DFT results

CsK2Sb (Fm-3m), Rb substituting for Cs, 1 in 8 by TASK → calculated widest gap in the density of states around E_F 3.083 eV, calculated E_LUMO − E_HOMO 3.083 eV; vs expt.: CsK2Sb (cubic, Fm-3m): band gap 1.0 eV (p-type photocathode)
cadmium zinc sulfide CdZn₅S₆ (#146), neutral interstitial Li (Liᵢ), calculated in a cell of 24 atoms by HSE06 → calculated widest gap in the density of states around E_F 2.892 eV, calculated E_LUMO − E_HOMO 0.000 eV
Zn₃Se₂Te (#21) by r2SCAN+rVV10 → calculated widest gap in the density of states around E_F 1.552 eV, calculated E_LUMO − E_HOMO 1.552 eV
H₄CrO₂Cl₂ (#12) by DD-RSH-CAM (remark: not the ground state) → calculated widest gap in the density of states around E_F 6.568 eV, calculated E_LUMO − E_HOMO 6.568 eV, highest spin magnetic moment among all atomic sites 3.763 Bohr magnetons
MgZn3STe3 (Pm) by HSE06 → calculated widest gap in the density of states around E_F 1.520 eV, calculated E_LUMO − E_HOMO 1.520 eV
NiSe₂V₂O₁₀ (#2) by r2SCAN+rVV10 → calculated widest gap in the density of states around E_F 1.621 eV, calculated E_LUMO − E_HOMO 1.621 eV
Ga5AlP5As (P1) by r2SCAN → calculated widest gap in the density of states around E_F 0.855 eV, calculated E_LUMO − E_HOMO 0.855 eV
Sr₂Bi₂O₂S₃ (#12) by LDA → calculated widest gap in the density of states around E_F 1.387 eV, calculated E_LUMO − E_HOMO 1.387 eV
Bi2S3 (P-1), neutral Bi vacancy (site 1 of 3), 30-atom cell by OFR2 → calculated widest gap in the density of states around E_F 0.858 eV, calculated E_LUMO − E_HOMO 0.000 eV; vs expt.: undoped Bi2S3 (Pnma): band gap 1.3 eV (298 K)
ZnTe (zinc telluride) (#181) by HISS → calculated widest gap in the density of states around E_F 1.740 eV, calculated E_LUMO − E_HOMO 1.740 eV; vs expt.: ZnTe (F-43m): band gap 2.2 eV (approximate)
GeSb₂Te₄ (GST124) (#160), Si substitutional on Ge (Si_Ge), substituted fraction x = 1/4 by MN12-SX (remark: doubtful) → calculated widest gap in the density of states around E_F 0.371 eV, calculated E_LUMO − E_HOMO 0.371 eV
Al₄GeSiO₁₀ (#38), S substitutional on O (S_O) (site 4 of 6), substituted fraction x = 1/30 by HSE06 → calculated widest gap in the density of states around E_F 4.351 eV, calculated E_LUMO − E_HOMO 4.351 eV
cesium potassium copper antimonide CsK₂Cu₃Sb₂ (#166) by MN12-SX → calculated widest gap in the density of states around E_F 1.560 eV, calculated E_LUMO − E_HOMO 1.560 eV
cubic perovskite MgTlF₃ by r2SCAN0 → calculated widest gap in the density of states around E_F 6.271 eV, calculated E_LUMO − E_HOMO 6.271 eV
indium gallium aluminum nitride InGa₃Al₂N₆ (#21), neutral native Ga interstitial (Gaᵢ), calculated in a cell of 24 atoms by LDA → calculated widest gap in the density of states around E_F 0.832 eV, calculated E_LUMO − E_HOMO 0.000 eV
beta-Ge3N4 (P63/m), Ir substituting for Ge, 1 in 18 by HSE12s → calculated widest gap in the density of states around E_F 1.902 eV, calculated E_LUMO − E_HOMO 1.902 eV, total spin moment m_s of the cell 1 Bohr magnetons, highest spin magnetic moment among all atomic sites 0.411 Bohr magnetons
Cd₃Hg₃Se₂Te₄ (#1), As substitutional on Te (As_Te) (4-fold site), substituted fraction x = 1/8 by PBEsol → calculated widest gap in the density of states around E_F 0.315 eV, calculated E_LUMO − E_HOMO 0.000 eV
Ge2Bi2S2Te3 (R3m) by TASK → calculated widest gap in the density of states around E_F 0.951 eV, calculated E_LUMO − E_HOMO 0.951 eV
Ba5Ta4O15 (P-3m1) by HISS → calculated widest gap in the density of states around E_F 5.394 eV, calculated E_LUMO − E_HOMO 5.394 eV; vs expt.: optical gap 3.97 eV (hexagonal layered perovskite, powder, 298 K, UV-vis diffuse reflectance)
thallium rhenium bromide Tl₂ReBr₆ (#12), Te substitutional on Br (Te_Br) (site 1 of 2), substituted fraction x = 1/24 by HSE06 (remark: not the ground state; doubtful) → calculated widest gap in the density of states around E_F 0.582 eV, calculated E_LUMO − E_HOMO 0.582 eV, total spin moment m_s of the cell 9 Bohr magnetons, highest spin magnetic moment among all atomic sites 2.588 Bohr magnetons
LaVO₄ (lanthanum vanadate) (#14), Ca substitutional on La (Ca_La), substituted fraction x = 1/4 by PBEsol → calculated widest gap in the density of states around E_F 3.442 eV, calculated E_LUMO − E_HOMO 0.000 eV; vs expt.: undoped LaVO4 (monoclinic monazite, P21/c): band gap 3.5 eV (powder)
Li3ClI2 (Imm2) by BLYP → calculated widest gap in the density of states around E_F 4.253 eV, calculated E_LUMO − E_HOMO 4.253 eV
ilmenite-type zinc metatitanate (#148), Mg substitutional on Zn (Mg_Zn), substituted fraction x = 1/8 by DD-r2SCANH → calculated widest gap in the density of states around E_F 5.381 eV, calculated E_LUMO − E_HOMO 5.381 eV; vs expt.: undoped ZnTiO3 (R-3): band gap 3.1 eV
MnTiVSe4 (P1) by HSE06 → calculated widest gap in the density of states around E_F 0.912 eV, calculated E_LUMO − E_HOMO 0.912 eV, highest spin magnetic moment among all atomic sites 4.515 Bohr magnetons